Lu4BiTa11O36 (space group P-1, No. 2) | r²SCANh | cell volume per atom 12.2 Å^3/atom
MgAlBO4 (space group Pnma, No. 62) | r²SCAN+rVV10 | cell volume per atom 8.6 Å^3/atom; vs observed: volume = 8.66 Å³/atom (diffraction)
Na4Sn2Si3O12 (space group R-3c, No. 167) | r²SCAN | cell volume per atom 12.3 Å^3/atom
Cs2Sb2TeS3 (space group P-1, No. 2) | r²SCAN+rVV10 | cell volume per atom 34.4 Å^3/atom
chromium arsenide (space group P6_3/mmc, No. 194) | r²SCAN | cell volume per atom 16.7 Å^3/atom; vs observed: CrAs (Pnma): volume = 15.57 Å³/atom (diffraction)
KNaAgSbS4 (space group I-4) | r²SCAN+rVV10 | cell volume per atom 25.6 Å^3/atom
CaAu(BF4)F6 (space group P3, No. 143) | optB88-vdW | cell volume per atom 15.6 Å^3/atom
Os2ZnGa2 (space group I4/mmm) | r²SCAN | cell volume per atom 13.9 Å^3/atom